According to HLE16, BaF<sub>5</sub>Y in P4/mmm, No. 123 has an ε<sub>∞</sub> (isotropic average) of 2.309, an orientationally averaged refractive index in the long-wavelength limit of 1.520 and a birefringence (n<sub>e</sub> − n<sub>o</sub>) of -0.037.
At the PBEsol level, cubic GaSb (+0.8% biaxial strain parallel to (111)) shows a lowest optical phonon frequency at Γ (imaginary shown as negative) of 215.7 1/cm, a lattice thermal conductivity at 300 K, averaged over x, y and z of 30.27 W/(m·K), a lattice contribution to the thermal conductivity normal to the c axis at 300 K of 29.88 W/(m·K), a κ<sub>L</sub> along the c axis at 300 K of 31.03 W/(m·K) and a κ<sub>l</sub>,avg (300 K, no isotope scattering) of 31.03 W/(m·K). Experimentally, unstrained GaSb (cubic, F-43m) has a thermal conductivity of 0.35 W/(cm K) (298 K). Experimentally, unstrained GaSb (zincblende, F-43m) has a thermal conductivity of 0.32 W/(cm K) (single crystal, 300 K) and a thermal conductivity of 33 W/(m K) (298 K).
According to PBEsol, O<sub>3</sub>ScY in R3c, No. 161 has a lowest optical phonon frequency at Γ (imaginary shown as negative) of 166.4 1/cm, a lattice thermal conductivity at 300 K, averaged over x, y and z of 9.874 W/(m·K), a lattice contribution to the thermal conductivity normal to the c axis at 300 K of 9.966 W/(m·K), a κ<sub>L</sub> along the c axis at 300 K of 9.690 W/(m·K) and a κ<sub>l</sub>,avg (300 K, no isotope scattering) of 9.876 W/(m·K). Experimentally, O3ScY (cubic sesquioxide, Ia-3) has a thermal conductivity of 4.1 W/(m K) (single crystal, undoped).
According to HSE06, GaS in Pnnm, No. 58 has a computed bandgap energy of 3.00 eV. Experimentally, GaS (P63/mmc) has a band gap of 2.55 eV (derivative of transmittance and reflectance spectra).
According to rVV10, AtBr<sub>3</sub>Hg<sub>2</sub> in Cm, No. 8 has an incompressibility of 14 GPa.
At the r²SCAN level, MgZnGe2P4 in I-4 shows a density of 3.549 g/cc, an avg. NN distance r<sub>NN</sub> of 2.360 Å, a unit-cell parameter a of 5.586 Å, a cell length c of 10.76 Å and a mean bond length between the Zn site and its 4 nearest neighbours of 2.394 Å.
According to r²SCAN, ilmenite-type CaO<sub>3</sub>Sn has a lowest optical phonon frequency at Γ (imaginary shown as negative) of 158.1 1/cm, a lattice thermal conductivity at 300 K, averaged over x, y and z of 12.69 W/(m·K), a lattice contribution to the thermal conductivity normal to the c axis at 300 K of 14.07 W/(m·K), a κ<sub>L</sub> along the c axis at 300 K of 9.931 W/(m·K) and a κ<sub>l</sub>,avg (300 K, no isotope scattering) of 12.89 W/(m·K). In experiments on CaO3Sn (Pnma), the thermal conductivity is 0.0327 W/(cm K) (ceramic, 318.7 K, sample density 5.08 g/cm3, water absorption 0.57%, longitudinal heat flow), the thermal conductivity is 0.03 W/(cm K) (337.4 K, specimen density 5.08 g/cm3, 0.57% water absorption, second run) and the thermal conductivity is 3 W/(m K) (ceramic, 337.4 K, sample density 5.08 g/cm3, water absorption 0.57%, longitudinal heat flow).
According to BLYP, NbRuSi in P-6m2, No. 187 (+3% equibiaxial strain in (10-10), other strain components zero) has a density of states within about 0.2 eV of the Fermi energy of 0.649 states/eV per atom, an average band velocity magnitude at E<sub>F</sub> of 4.445 10⁵ m/s, an elastic strain energy of 33.86 meV atom⁻¹ and a ⟨σ<sub>∥</sub>⟩ (tension positive) of 10.71 GPa.